Ag3 Au5 Li3 in Cm / PET-OMAD-S (machine-learned potential) / modulus of rigidity (Hill average) 34.62 GPa / E_Hill 93.08 GPa / highest Gamma-point phonon wavenumber of the calculated cell 340.9 cm-1 / ΔE_mix vs. C2/m Li3Au8 and C2/m Li3Ag8 -26.14 meV/atom / Hill-averaged Poisson ratio 0.344 / isotropic aggregate V_P 3.400 km s⁻¹
MgNiIn in Pnma / SevenNet-l3i5 (machine-learned potential) / modulus of rigidity (Hill average) 21.43 GPa / E_Hill 58.14 GPa / Hill-averaged Poisson ratio 0.356 / isotropic aggregate V_P 4.094 km s⁻¹ / transverse wave speed c_T in a polycrystalline solid 1.935 km s⁻¹ / Θ_D (elastic) 242.4 K
Al1 Cu2 Ni1 in I-4m2 / EAM (force field) / modulus of rigidity (Hill average) 21.94 GPa / E_Hill 60.02 GPa / c11 90.29 GPa / c12 56.79 GPa / c13 78.42 GPa / c33 100.9 GPa
Cd4 S2 Te3 Zn1 in Cm / Stillinger-Weber (force field) / modulus of rigidity (Hill average) 24.97 GPa / E_Hill 64.58 GPa / highest Gamma-point phonon wavenumber of the calculated cell 399.4 cm-1 / Hill-averaged Poisson ratio 0.293 / isotropic aggregate V_P 3.921 km s⁻¹ / transverse wave speed c_T in a polycrystalline solid 2.121 km s⁻¹
Ag2In2TeSe3 in C2 / PET-MAD-S 1.6+D3(BJ) (machine-learned potential) / modulus of rigidity (Hill average) 11.14 GPa / E_Hill 30.95 GPa / highest Gamma-point phonon wavenumber of the calculated cell 204.4 cm-1 / ΔE_mix vs. I-42d AgInTe2 and I-42d AgInSe2 4.681 meV/atom / Hill-averaged Poisson ratio 0.390 / isotropic aggregate V_P 3.248 km s⁻¹
ordered AlP0.8Sb0.2 in Imm2 / GFN1-xTB (tight binding) / modulus of rigidity (Hill average) 34.14 GPa / E_Hill 88.32 GPa / highest Gamma-point phonon wavenumber of the calculated cell 430.8 cm-1 / Hill-averaged Poisson ratio 0.293 / empirical Vickers hardness estimate 5.156 GPa / isotropic aggregate V_P 6.367 km s⁻¹
MgGa2Se4 in P-42m / hybrid DFT (HSE06) / modulus of rigidity (Hill average) 22.21 GPa / E_Hill 56.24 GPa / c11 62.42 GPa / c12 41.27 GPa / c13 25.25 GPa / c33 56.33 GPa
Cd2 S3 Se3 Zn4 in Cm / PET-MAD-S 1.6 (machine-learned potential) / modulus of rigidity (Hill average) 24.69 GPa / E_Hill 65.42 GPa / highest Gamma-point phonon wavenumber of the calculated cell 310.1 cm-1 / Hill-averaged Poisson ratio 0.325 / isotropic aggregate V_P 4.390 km s⁻¹ / transverse wave speed c_T in a polycrystalline solid 2.235 km s⁻¹
Al4 Co1 Ti1 in Amm2 / EAM (force field) / modulus of rigidity (Hill average) 38.98 GPa / E_Hill 101.3 GPa / Hill-averaged Poisson ratio 0.300 / isotropic aggregate V_P 6.017 km s⁻¹ / transverse wave speed c_T in a polycrystalline solid 3.216 km s⁻¹ / Θ_D (elastic) 426.5 K
InGa2AsSb2 in Cm / PET-OMat-S (machine-learned potential) / modulus of rigidity (Hill average) 25.70 GPa / E_Hill 64.61 GPa / Hill-averaged Poisson ratio 0.257 / empirical Vickers hardness estimate 3.880 GPa / isotropic aggregate V_P 3.845 km s⁻¹ / transverse wave speed c_T in a polycrystalline solid 2.199 km s⁻¹
Al1 Au3 Pd4 in I4/mmm / EAM (force field) (remark: doubtful: it relaxed to a cell whose proportions differ from the given one's by over 8%) / modulus of rigidity (Hill average) 37.72 GPa / E_Hill 104.9 GPa / c11 193.4 GPa / c12 147.3 GPa / c13 145.6 GPa / c33 183.9 GPa
zinc-blende BeSe in F-43m / DFT (r2SCAN) / modulus of rigidity (Hill average) 56.35 GPa / E_Hill 137.0 GPa / c11 134.5 GPa / c12 53.07 GPa / c44 70.05 GPa / Hill-averaged Poisson ratio 0.215
Al2 Rh1 W1 in Cmmm / PET-OMat-S (machine-learned potential) (remark: doubtful: it relaxed to a cell whose proportions differ from the given one's by over 8%) / modulus of rigidity (Hill average) 65.90 GPa / E_Hill 176.9 GPa / c11 261.1 GPa / c12 167.7 GPa / c13 161.2 GPa / c33 203.4 GPa
ordered In0.5Ga0.5Se in C2/m / MACE-MPA-0+D3(BJ) (machine-learned potential) / modulus of rigidity (Hill average) 16.93 GPa / E_Hill 43.47 GPa / Hill-averaged Poisson ratio 0.283
Cr1 Mo3 in P4/mmm / PET-OMat-S (machine-learned potential) / modulus of rigidity (Hill average) 102.2 GPa / E_Hill 268.2 GPa / c11 417.7 GPa / c12 144.3 GPa / c13 149.0 GPa / c33 422.4 GPa
Be1 Mg1 O4 Zn2 in I-42m / SevenNet-l3i5 (machine-learned potential) / modulus of rigidity (Hill average) 55.32 GPa / E_Hill 146.8 GPa / c11 186.2 GPa / c12 118.2 GPa / c13 123.2 GPa / c33 174.1 GPa
Zr6PtPd in I4/mmm / EAM (force field) / modulus of rigidity (Hill average) 23.94 GPa / E_Hill 67.32 GPa / c11 171.8 GPa / c12 66.66 GPa / c13 118.5 GPa / c33 126.3 GPa
Co1 Cu2 Ni3 in P4mm / PET-OMat-S (machine-learned potential) / modulus of rigidity (Hill average) 77.36 GPa / E_Hill 202.9 GPa / c11 311.0 GPa / c12 81.98 GPa / c13 149.4 GPa / c33 233.7 GPa
Ni1 Sr3 in P6322 / SevenNet-l3i5 (machine-learned potential) / modulus of rigidity (Hill average) 6.81 GPa / E_Hill 18.07 GPa / c11 24.70 GPa / c12 12.77 GPa / c13 13.10 GPa / c33 29.30 GPa
N4 V3 W3 in P4mm / PET-MAD-S 1.6 (machine-learned potential) / modulus of rigidity (Hill average) 128.2 GPa / E_Hill 335.2 GPa / c11 450.9 GPa / c12 244.6 GPa / c13 191.5 GPa / c33 449.2 GPa
SrTiO3 (STO) in R3m / SevenNet-l3i5 (machine-learned potential) / modulus of rigidity (Hill average) 41.44 GPa / E_Hill 111.5 GPa / c11 248.6 GPa / c12 85.07 GPa / c13 53.95 GPa / c33 208.9 GPa [observed: SrTiO3 (Pm-3m): shear modulus 116.8 GPa, Young's modulus 285 GPa]
K1 Rb1 S3 Sn2 in R-3m / MACE-MPA-0 (machine-learned potential) / modulus of rigidity (Hill average) 7.16 GPa / E_Hill 18.95 GPa / c11 32.89 GPa / c12 12.44 GPa / c13 7.98 GPa / c33 38.93 GPa
Fe1 Ni1 Pd1 Pt1 in I-4m2 / EAM (force field) / modulus of rigidity (Hill average) 50.11 GPa / E_Hill 138.5 GPa / c11 258.7 GPa / c12 164.5 GPa / c13 184.9 GPa / c33 196.6 GPa
rocksalt mercury telluride / PET-OMat-S (machine-learned potential) / modulus of rigidity (Hill average) 18.83 GPa / E_Hill 50.35 GPa / c11 84.91 GPa / c12 34.72 GPa / c44 15.52 GPa / Hill-averaged Poisson ratio 0.337 [observed: HgTe (F-43m): shear modulus 14.7 GPa, Young's modulus 39.4 GPa (290 K, Hill average from single-crystal stiffnesses), Poisson's ratio 0.344 (isotropic average of measured elastic constants)]